Experiment gives MnS (F-43m) a volume of 21.95 Å³/atom (diffraction). We ran PET-OMat-S (machine-learned potential) on MnS [I-4m2] (remark: doubtful) and found that its volume is 22.6 Å³/atom.
We ran PET-MAD-S 1.6 (machine-learned potential) on BiAs3Se6 [P2_1/m, #11] (-0.75% (001) biaxial strain) and found that its volume is 27.2 Å³/atom.
Experimentally, As2O3 (P21/c) has a volume of 15.30 Å³/atom (diffraction). When As2O3 [P-42_1c, #114] is calculated with r2SCAN, the volume is 16.4 Å³/atom.
We ran r2SCAN on Ru5Pt2Ni [R-3m] and found that its volume is 14.1 Å³/atom.
When MgTiF6 [P-31c] (-1.5% uniaxial strain along [0001]) is calculated with PET-MAD-S 1.6 (machine-learned potential), the volume is 12.0 Å³/atom.
We ran rSCAN on LiHfPtGa intermetallic [F-43m, #216] and found that its volume is 15.3 Å³/atom.
We ran r2SCAN on WCo2Zn [P4/mmm] (-1.6% biaxial strain in the (001) plane) and found that its volume is 12.0 Å³/atom.
When the indium aluminum arsenide InAl2As3 [Imm2, #44] is calculated with SevenNet-0 (machine-learned potential), the volume is 25.4 Å³/atom.
We ran r2SCAN+rVV10 on Ti4IrNi3 intermetallic [R-3m, #166] and found that its volume is 13.6 Å³/atom.
We ran r2SCAN on FeCo3 intermetallic [P4/mmm, #123] and found that its volume is 11.2 Å³/atom.
We ran HSE06 on Zr4Pd3Au intermetallic [Pm, #6] and found that its volume is 19.3 Å³/atom.
When Ta4Mo3Ir [Pmmm] (+0.8% biaxial strain in the (001) plane) is calculated with OFR2, the volume is 16.4 Å³/atom.